According to DFT-r2SCAN, tetragonal LuVCd (No. 107) (remark: not the ground state) has a net magnetic moment μ of 1.25 μB/atom.
According to DFT-PBEsol, shandite-type Co3Sn2S2 (moments aligned ferromagnetically) has a V/N of 15.0 Å³/atom. As measured, Co3Sn2S2 (R-3m) has a volume of 15.54 Å³/atom (diffraction).
At the LAK level, tetragonal SnCuPF (No. 123) shows an average DOS within approximately ±0.2 eV of the Fermi level of 0.130 states/eV per atom.
According to DFT-PBE, rock-salt LaSb ((001)-plane biaxial strain: -1%) has a density of 6.284 g/cm3, an average nearest-neighbor distance of 3.240 angstrom, a minimum first-shell distance around Sb of 3.240 angstrom, a distance from Sb to its farthest first-shell neighbor of 3.281 angstrom and a strain perpendicular to the (001) plane of 0.238 %.